{"formula": "Ir2 Zr1", "sg": "Fd-3m, no. 227", "experiment": "volume 16.61 Å³/atom (diffraction)", "xc": "PBEsol", "volume [Å³ per atom]": 16.5}
{"formula": "Li2 Te4 Zn3", "sg": "P-43m, no. 215", "xc": "LDA", "theoretical band gap [eV]": 1.42}
{"formula": "Al1 As2 In3 P2", "sg": "Amm2, no. 38", "case": "1/1 superlattice", "xc": "MACE-MPA-0+D3(BJ) (machine-learned potential)", "volume [Å³ per atom]": 25.6}
{"formula": "Cr1 Se2", "case": "nanosheet, 180°-twisted bilayer, Se-on-Se stacking", "xc": "r2SCAN+rVV10", "net moment [μB per atom]": 0.78}
{"formula": "Cd4 S1 Se2 Te1", "sg": "P3m1, no. 156", "case": "1/1 superlattice", "xc": "MACE-MPA-0 (machine-learned potential)", "bulk modulus [GPa]": 39}
{"formula": "Co1 Ni1 Si4", "sg": "R-3m, no. 166", "xc": "PBEsol", "lattice constant a [Å]": 3.769, "lattice constant c [Å]": 18.50, "density [g/cm³]": 5.034, "mean distance to the nearest neighbour [Å]": 2.290, "mean distance from Si to its 4 nearest neighbours [Å]": 2.310}
{"formula": "La1 O3 Y1", "sg": "P3m1, no. 156", "case": "1/1 superlattice", "xc": "PET-MAD-S 1.6 (machine-learned potential)", "volume [Å³ per atom]": 15.0}
{"formula": "ordered Ba0.5Sr0.5O2", "sg": "C2/m, no. 12", "case": "2/2 superlattice", "xc": "SevenNet-0 (machine-learned potential)", "shear modulus (Hill average) [GPa]": 11.23, "Young's modulus (Hill average) [GPa]": 31.30, "Poisson's ratio (Hill average)": 0.394, "longitudinal speed of sound in a polycrystal [km/s]": 4.000, "transverse speed of sound in a polycrystal [km/s]": 1.676, "elastic Debye temperature [K]": 207.9}
{"formula": "Mo1 Se4 Ta1", "sg": "P-6m2, no. 187", "xc": "rev-vdW-DF2", "density of states within about 0.4 eV of the Fermi level [states/eV per atom]": 0.362}
{"formula": "O3 Pb1 Zr1", "sg": "P4mm, no. 99", "experiment": "O3 Pb1 Zr1 (Pbam): volume 14.27 Å³/atom (100 K, diffraction)", "xc": "PET-OMAD-S+D3(BJ) (machine-learned potential)", "volume [Å³ per atom]": 14.1}
{"formula": "Co1 Cr1 Ni1 Sb2 Ti1", "sg": "R3m, no. 160", "case": "1/1 superlattice", "xc": "SevenNet-l3i5 (machine-learned potential)", "energy of formation [eV per atom]": -0.32}
{"formula": "As4 Cd1 Ge2 Mg1", "sg": "I-4, no. 82", "case": "1/1 superlattice", "xc": "SCAN", "volume [Å³ per atom]": 24.9}